Compound & Space group & System & Theory & Remark & Result & experiment \\
\hline
silver antimony ditelluride (AgSbTe2) & P-3m1, trigonal & neutral Ag antisite on the Sb site (site 2 of 2), supercell of 36 atoms & r²SCAN+SOC & - & DOS within ~0.4 eV of E_F 0.417 states/eV per atom & - \\
NaLuPd6O8 & Pm-3 & neutral O interstitial, 32-atom cell & DFT-r2SCAN & - & calculated energy gap between occupied and unoccupied states 0.000 eV & - \\
zircon-type scandium(III) phosphate & - & - & DFT-PBEsol & - & calculated band gap E_g 4.68 eV & optical gap 7.0 eV (single crystal, excitonic) \\
Ta3Nb2TiC6 & P-1, triclinic & - & AM05 & - & DOS within ~0.4 eV of E_F 0.336 states/eV per atom & - \\
Hf2Zn2Ga (110) surface & Cmmm, orthorhombic & 12.0 Å thick film & DFT-r2SCAN & - & DOS within ~0.2 eV of E_F 0.759 states/eV per atom & - \\
CoNi3Cu2 (100) surface & Pmn21, orthorhombic & 3.7 Å thick film & DFT-r2SCAN & - & surface energy γ 2.20 J/m^2 & - \\
Cu8Sn (001) surface & I4/mmm, tetragonal & 5.6 Å thick film & WC & - & workfunction 4.29 eV & - \\
GeSi7C7Sn & R3m, rhombohedral & substitutional As impurity at the C site (site 4 of 7), doped with 14.3% arsenic & DFT-PBEsol & - & DOS within ~0.4 eV of E_F 0.183 states/eV per atom & - \\
calcium zirconium trioxide (CaZrO3) & Cmcm, orthorhombic & (010)-oriented surface, 15.5 Å thick film & DFT (LDA) & - & electron affinity 1.54 eV & - \\
NbAu2 & I4/mmm, tetragonal & - & DFT-PBEsol & - & DOS within ~0.4 eV of E_F 0.675 states/eV per atom & - \\
ScZr3Zn8 & P3m1, trigonal & neutral Sc antisite on the Zr site (next to 12 Zn and 4 Zr), supercell of 36 atoms & DFT-r2SCAN & - & DOS within ~0.4 eV of E_F 0.870 states/eV per atom & - \\
Mg2Ag2In & P4/mbm & (100) surface, 11.3 Å film & DFT-PBEsol & - & surface energy γ 0.95 J/m^2 & - \\
TaCrN (10-10) surface & P31m, trigonal & 4.4 Å thick film & DFT-PBEsol & - & surface energy γ 2.77 J/m^2 & - \\
Sc5Cu4Al & - & (101) surface slab, approx. thickness: 13 Å, orientation: {510} (parent cubic basis), substitution: Au for outermost Cu & DFT-PBEsol & - & DOS within ~0.2 eV of E_F 0.866 states/eV per atom; highest spin magnetic moment among all atomic sites 0.001 Bohr magnetons; near-E_F spin polarization 1.62 % & - \\
Pb5CdSe3Te3 & Pmm2 & neutral Te vacancy (site 3 of 3), 24-atom cell & HSEsol & - & calculated largest E_g near the Fermi energy 0.298 eV; calculated energy gap between occupied and unoccupied states 0.000 eV & - \\
Ba2YS3 (010) surface & C2/m, monoclinic & 12.6 Å thick film & DFT-HSE06 & doubtful: it includes the strain energy of another functional's geometry & surface energy γ 0.89 J/m^2 & - \\